Calculated properties

When MoW₃O₁₂ (space group Pmm2, #25) (-1.5% uniaxial strain along [010]) is calculated with DFT-HSE06, the computed bandgap energy is 1.46 eV.

When L10 FeNi (+0.75% uniaxial strain along [001]) is calculated with LAK, the computed bandgap energy is 0.00 eV.

We ran DFT-PBEsol on InAlN₂ (space group R3m, #160) (+2% biaxial strain in the (0001) plane, other dimensions held) and found that its computed bandgap energy is 0.76 eV. In the lab, Al0.5In0.5N (alloy, wurtzite, P63mc) shows an optical gap of 2.56 eV (film, sputtered on sapphire, degenerate n-type 10^20-10^21 cm-3, Burstein-Moss shifted).

We ran PBE+D3(BJ) on Cd₂AsPTe₆ (space group Cm, #8) (+1.5% uniaxial strain along [010], other dimensions held) (remark: doubtful: the gap is so narrow that the bands may be crossed or inverted) and found that its computed bandgap energy is 0.03 eV.

When ScBN₂ (space group P3m1, #156) is calculated with DFT-r2SCAN, the computed bandgap energy is 2.48 eV.

When a nanosheet of GeS (on the lattice of GeSe) is calculated with PBE0@PBE, the computed bandgap energy is 3.14 eV.

When BaPbS2 (space group R-3m) is calculated with DFT-HSE06, the computed bandgap energy is 2.45 eV.

We ran DFT-PBEsol on Mo₃WTe₈ (space group Imm2, #44) and found that its computed bandgap energy is 0.67 eV.

We ran PBE+D3(BJ) on HgCdBr₂I₂ (space group P-4m2, #115) (+1% uniaxial strain along [110], other dimensions held) and found that its computed bandgap energy is 1.27 eV.

We ran DFT-PBE on Ni₃PdSiGe₃ (space group Pm, #6) (+3.38% shear strain between [001] and [010]) and found that its computed bandgap energy is 0.00 eV.

We ran HSE06@PBE on ZrHfO₄ (space group Pc, #7) and found that its computed bandgap energy is 6.03 eV.

We ran DFT (LDA) on TiHfBaSrO₆ (space group P4/mmm, #123) (on the lattice of SrBaHfZrO6) and found that its computed bandgap energy is 1.59 eV.

We ran DFT-PBE on 3R-MoTe2 (space group R3m) and found that its computed bandgap energy is 0.75 eV. In experiments on MoTe2 (P63/mmc), the band gap is 1.0 eV (single crystal, resistivity versus temperature).

When Zn₃Cd₂Mg₂O₇ (space group R3m, #160) (+2.4% biaxial strain in the (0001) plane) is calculated with DFT-PBEsol, the computed bandgap energy is 0.18 eV.

When Pb₂SnS₃ (space group Immm, #71) (+3% biaxial strain in the (001) plane) is calculated with LAK, the computed bandgap energy is 0.64 eV.

We ran DFT-HSE06 on orthorhombic ZnSiN2 (space group Pna21) (-1% uniaxial strain along [001]) and found that its computed bandgap energy is 4.96 eV.

When Zn₅MgO₆ (space group P3m1, #156) (+2% uniaxial strain along [1-100]) is calculated with DFT (LDA), the computed bandgap energy is 0.88 eV.

We ran rev-vdW-DF2 on SnCaCs₂Br₆ (space group P4/mmm, #123) (at 2 GPa) and found that its computed bandgap energy is 0.96 eV.

When Ga₃AlO₆ (space group R3, #146) (-1.5% biaxial strain in the (0001) plane) is calculated with HSE06@PBE, the computed bandgap energy is 4.91 eV. When Al0.5Ga1.5O3 (alloy, monoclinic beta, C2/m) is measured, the band gap is 5.15 eV (film, XPS energy loss onset).

When rutile-type ZrO₂ is calculated with PBE0@PBE, the computed bandgap energy is 6.27 eV. In the lab, ZrO2 (phase not stated) shows a band gap of 5.8 eV (indirect).

We ran DFT-PBEsol on Sn3C2Ge (space group P3m1) (at 8 GPa) and found that its computed bandgap energy is 0.00 eV.

We ran HSE06@PBE on GaBNAs (space group P-6m2, #187) (+2% uniaxial strain along [11-20]) and found that its computed bandgap energy is 1.04 eV.

When Ga₃InN₃Sb (space group P3m1, #156) is calculated with SCAN, the computed bandgap energy is 0.00 eV.

We ran WC on a nanosheet of ZrHfS₂Se₂ and found that its computed bandgap energy is 0.51 eV.